Calculated properties

GaAl2As3 [P3m1], +2% biaxial strain in the (10-10) plane by GFN1-xTB (tight binding) → volume 23 Å³ per atom
intermetallic MgRuPd$_{2}$ [P4/mmm] by rVV10 → volume 16 Å³ per atom
Na$_{2}$Al$_{2}$Po$_{3}$Te [Fmm2] by DFT-PBEsol → volume 30 Å³ per atom
InGa2BP4 [R3m] by DFT-PBEsol → volume 19 Å³ per atom
rock-salt InAs [Fm-3m] by DFT-PBEsol → volume 23 Å³ per atom [measured: InAs (F-43m): volume = 27.79 Å³/atom (diffraction)]
AuAsTe$_{4}$ [C2/m], at 4.5 GPa by PET-OMat-S (machine-learned potential) → volume 26 Å³ per atom
intermetallic TaAu [Cmmm] by PET-OMat-S (machine-learned potential) → volume 18 Å³ per atom
intermetallic SrAgPt$_{2}$Sn [I$\bar{4}$m2] by PET-MAD-S 1.6 (machine-learned potential) → volume 22 Å³ per atom
magnesium zinc oxide (MgZn$_{3}$O$_{4}$) [P$\bar{4}$m2] by rigid-ion Morse (force field) → volume 12 Å³ per atom
palladium platinum sulfide (PdPt$_{3}$S$_{4}$) [C2/m] by DFT-PBEsol → volume 17 Å³ per atom
CoC$_{2}$N$_{2}$S$_{2}$ [C2/m], at 1.5 GPa by r2SCAN+rVV10 → volume 15 Å³ per atom [measured: CoC2N2S2 (C2/m) at ambient pressure: volume = 16.72 Å³/atom (300 K, diffraction)]
selenium oxydifluoride [P2$_{1}$/m], at 1 GPa by PBEsol+D3 (remark: doubtful: it relaxed to a cell whose proportions differ from the given one's by over 8%) → volume 14 Å³ per atom [measured: SeOF2 (Pca21) at ambient pressure: volume = 16.44 Å³/atom (diffraction)]
cesium scandium telluride (CsScTe$_{2}$) [R$\bar{3}$m] by DFT-r2SCAN → volume 36 Å³ per atom
intermetallic CoPt$_{7}$ [Fm$\bar{3}$m] by DFT (LDA) → volume 14 Å³ per atom
Sr$_{6}$AsN [C2/m] by DFT-HSE06 → volume 40 Å³ per atom
zinc tungsten nitride (Zn$_{3}$WN$_{4}$) [I$\bar{4}$2m], (100) biaxial strain, ε = -2% by DFT-r2SCAN → volume 12 Å³ per atom
intermetallic Ba$_{3}$Sr [P4/mmm] by DFT-PBEsol → volume 56 Å³ per atom
InAl$_{2}$As$_{2}$Sb [Cm] by r2SCAN+SOC → volume 27 Å³ per atom
rubidium gold copper selenide (Rb$_{2}$AuCuSe$_{2}$) [C2/m], -2% axial strain in the [001] direction by DFT-PBEsol → volume 33 Å³ per atom
3R-tantalum(IV) selenide, at 2 GPa by r2SCAN+D3(BJ) → volume 21 Å³ per atom [measured: TaSe2 (P63/mmc) at ambient pressure: volume = 21.75 Å³/atom (diffraction)]
aluminium monoxycarbide [R$\bar{3}$m], at 3 GPa by PET-OMAD-S+D3(BJ) (machine-learned potential) → volume 10 Å³ per atom
intermetallic Sr$_{6}$Mg$_{3}$Zn$_{2}$Cu [Cmmm] by PET-MAD-S 1.6 (machine-learned potential) → volume 32 Å³ per atom
Y3TiO [Pm-3m] by DFT-PBEsol → volume 21 Å³ per atom
δ-AuSn [P6$_{3}$/mmc] by HISS → volume 23 Å³ per atom [measured: volume = 22.35 Å³/atom (diffraction)]
chalcopyrite AgGaSe2 [I-42d] by DFT (LDA) → volume 24 Å³ per atom [measured: volume = 24.26 Å³/atom (diffraction)]
MgSc2Ir [P4/mmm] by DFT (LDA) → volume 19 Å³ per atom
dilithium peroxide [P$\bar{6}$m2] by r2SCAN+D3(BJ)-ATM → volume 8 Å³ per atom [measured: LiO (P63/mmc): volume = 8.47 Å³/atom (diffraction)]
iron cobalt nickel silicide (Fe$_{6}$CoNi$_{2}$Si$_{3}$) [Imm2] by DFT-r2SCAN → volume 11 Å³ per atom
Zr$_{4}$InB$_{2}$S [P$\bar{6}$m2] by DFT-r2SCAN → volume 18 Å³ per atom
WMo5 [C2/m] by SOGGA11 → volume 16 Å³ per atom
Hf2V3Co [R-3m], -1% uniaxial strain along [11-20] by DFT-HSE06 → volume 15 Å³ per atom
silver antimonide (Ag$_{3}$Sb$_{11}$) [Cm] by HSEsol → volume 32 Å³ per atom